With PBEsol, we obtain for rhombohedral BiAlF6 (space group R-3) (at 8 GPa) a volume of 12 Å³ per atom.
Calculations on monoclinic ZrSnS4 (space group Cm) with r²SCAN+D3(BJ) yield a lattice constant a of 6.348 Å, a lattice constant b of 3.666 Å, a lattice constant c of 11.86 Å, a density of 4.067 g/cm³, a mean distance to the nearest neighbour of 2.566 Å and a mean distance from Zr to its 6 nearest neighbours of 2.562 Å.
Calculations on tetragonal TiIrRhSn (space group I-4m2) with PBEsol (remark: doubtful: differences from other cells or methods may come from unequal k-meshes, smearings or other settings; without LO-TO splitting) yield a highest zone-center phonon of 257 cm⁻¹.
Calculations on orthorhombic CoPtNi2 (space group F222) with r²SCAN+rVV10 yield a magnetic moment of 1.0 μB per atom.
With HSE06, we obtain for Ta2MoAu (space group Fm-3m) a volume of 17 Å³ per atom.
With PET-MAD-S 1.6 (machine-learned potential), we obtain for WRuAl2 (space group Cmcm) a bulk modulus of 184 GPa.
Calculations on γ-germanium(IV) nitride (space group Fd-3m) ([111] axis strained uniaxially by +1.5%) with PBEsol yield a lowest optical phonon at the zone centre (negative if imaginary) of 144.5 cm⁻¹, a mean electronic relative permittivity of 7.046, a long-wavelength refractive index (mean over directions) of 2.654 and a birefringence (extraordinary less ordinary index) of 0.032. In experiments on unstrained Ge3N4 (Fd-3m), the refractive index is 2.4 (Brillouin scattering combined with laser ultrasonics).
Calculations on cubic spinel zinc orthogermanate (space group Fd-3m) with MN15 yield a calculated band gap of 5.7 eV. As measured, Zn2GeO4 (willemite, R-3) has a band gap of 4.6 eV.
Calculations on trigonal RbScGeCl6 (space group P312) ((10-10) in-plane biaxial strain of -2.25%) with r²SCAN yield a volume of 31 Å³ per atom.
Calculations on hexagonal BaMgCu (space group P-6m2) with PBEsol yield a volume of 29 Å³ per atom.
Calculations on hexagonal Cd2ZnS3 (space group P63mc) with Stillinger-Weber (force field) (remark: without LO-TO splitting) yield a highest zone-center phonon of 443 cm⁻¹.
Calculations on Ga2Al2PSb3 (space group Cm) with LDA yield a formation energy of -0.2 eV per atom.